Computed values

Au$_{4}$CuGa (010) surface (Cmmm), film thickness 16.3 Å | vdW-DF-C09 | calculated bandgap: 0.00 eV
Y$_{5}$Sc$_{4}$In$_{4}$ (P$\bar{1}$), scandium-site titanium, substitution level 1/8 | DFT-r2SCAN | density of electronic states g(E) within roughly 0.4 eV on either side of the Fermi level: 0.948 states/eV per atom
La5Rh2Au (Fmmm), Ru substituting for Rh, 1 in 8 | DFT-HSE06 | substitutional energy: 0.95 eV
HfTaS2Se2 (Cm), sheet, 2 layers | DFT (LDA) | calculated bandgap: 0.00 eV
Al$_{5}$InP$_{2}$As$_{3}$Sb (Pmm2) | GFN1-xTB (tight binding) | volume: 22.7 Å³/atom
Cu$_{3}$Si$_{2}$ (10$\bar{1}$1) surface (R$\bar{3}$m), film thickness 9.3 Å | DFT-HSE06 (remark: doubtful: it includes the strain energy of another functional's geometry) | E$_{surf}$: 1.10 J/m²
TaMoS$_{3}$Te (P2/m) | HISS | density of electronic states g(E) within roughly 0.4 eV on either side of the Fermi level: 0.321 states/eV per atom
Au$_{2}$AgSn (P4/mmm) | DFT-r2SCAN | density of electronic states g(E) within roughly 0.4 eV on either side of the Fermi level: 0.288 states/eV per atom
RhPdAs (10$\bar{1}$0) surface (P$\bar{6}$2m), film thickness 5.6 Å | DFT-HSE06 | work function φ: 4.67 eV
ordered Mg$_{0.25}$Cd$_{0.75}$Te (I$\bar{4}$2m) | HSEsol | calculated widest DOS gap near the Fermi level E$_{F}$: 1.851 eV | calculated highest occupied to lowest unoccupied eigenvalue gap: 1.851 eV
ordered NbMo$_{2.5}$W$_{0.5}$ (Immm) | DFT-PBEsol | aggregate compressional wave velocity V$_{P}$: 6.097 km/s | aggregate shear-wave velocity V$_{S}$: 3.209 km/s | θ$_{D}$ from the mean sound velocity: 425.3 K
KAuBr$_{3}$ (C2/m) | DFT-r2SCAN | lattice constant a: 12.13 angstrom | lattice parameter b: 7.273 angstrom | cell parameter along the c axis: 8.364 angstrom | ρ$_{calc}$: 4.796 g cm⁻³ | ⟨d$_{NN}$⟩: 2.631 angstrom | angle between the a and c axes of the conventional cell: 116.8 degrees
wurtzite gallium(III) phosphide | DFT-r2SCAN | lattice constant a: 3.841 angstrom | cell parameter along the c axis: 6.336 angstrom; vs expt.: GaP (P63mc): a = 3.839, c = 6.34 Å (nanostructure, powder X-ray diffraction)
Na$_{3}$Ba$_{3}$PBi$_{2}$ (P$\bar{6}$2m) | DFT-PBEsol | θ$_{D}$ from the mean sound velocity: 193.9 K
YMnFeSi2 (I-4m2), (100) surface, 7.7 Å film | DFT-HSE06 | calculated bandgap: 0.00 eV
YRh$_{2}$B$_{2}$C (100) surface (I4/mmm), film thickness 9.4 Å | DFT-PBEsol | density of electronic states g(E) within roughly 0.2 eV on either side of the Fermi level: 0.315 states/eV per atom